ScAl3N4 (space group Cm) by HSE06 hybrid DFT → formation enthalpy -1.49 eV per atom
Ba3Lu4O9 (space group R3) by r2SCAN0 → calculated band-gap energy 6.12 eV; vs experiment: band gap = 5.64 eV (powder, diffuse reflectance)